Benchmark for C18H18O4S2 (C2)

Volume
- calculated, r2SCAN+rVV10: 9.57 Å³/atom
- experiment: 10.40 Å³/atom (296 K, diffraction)